First-principles data

Compound; Space group; Method; Remark; Computed energy gap [eV]; measured
ordered Rb1.5Li0.5Se; Ibam; HSE06; -; 2.7; -
BiPdSe; P3m1; r2SCAN; -; 0.0; BiPdSe (C2): band gap 0 eV (a metal, no gap)
NaC10NF14; P-1; HSE06; -; 5.1; -
CaSiO3; C2/m; HSE06; -; 6.7; -
SrCa4Al5Sn; P-6m2; r2SCAN; -; 0.0; -
LiBa2LaTe4; P2/m; HSE06; -; 1.6; -
Li3DyBi2S6; C2/m; HSE06; 4f levels left out; 2.6; -
Sr2AgSi3; Fddd; r2SCAN; -; 0.0; -
PbC12N4H10Cl2; P-1; r2SCAN+rVV10; -; 2.0; -
Rh2GeSb; Pmn2_1; r2SCAN; -; 0.0; -
TaMnRuSn; F-43m; HSE06; -; 0.8; -
KPtS2O9; P-1; HSE06; -; 0.0; -
Sc3Mg4Au4; Immm; r2SCAN; -; 0.0; -
h-BN; -; GW (G0W0@r2SCAN); -; 5.7; band gap 5.97 eV (h-BN, approximate)
BiSb3Te6; R-3m; HSE06; -; 0.5; BiSb3Te6 (alloy, R-3m): band gap 0.17 eV (FTIR absorption edge)
ordered Y3AsTe1.5Se0.5; C2/m; HSE06; -; 0.0; -